First-principles data

Crystal	Space group	Case	experiment	Theory	Result
monoclinic Ga5AlN6 (gallium aluminum nitride)	Cm	-	-	DFT (PBEsol)	lattice parameter a 16.46 Å; b lattice parameter 3.170 Å; c 5.155 Å; volumetric mass density 5.674 g/cm^3; nearest-neighbor distance averaged over all atoms 1.927 Å; β angle of the conventional unit cell 90.03 deg
tetragonal NbVC2 (niobium vanadium carbide)	P4/mmm	-	-	DFT (PBEsol)	ΔHf -0.5 eV per atom
monoclinic LiBO2	-	-	optical gap = 7.56 eV (vacuum-UV transmission cutoff)	revTPSS	calculated Eg^dir 5.808 eV
rhombohedral ordered Mg0.4Zn0.6O	R3m	biaxial ε∥ = -0.8%, (0001) plane	-	DFT (PBE)	strain energy per atom 1.314 meV atom⁻¹; average in-plane stress (tensile positive) -1.959 GPa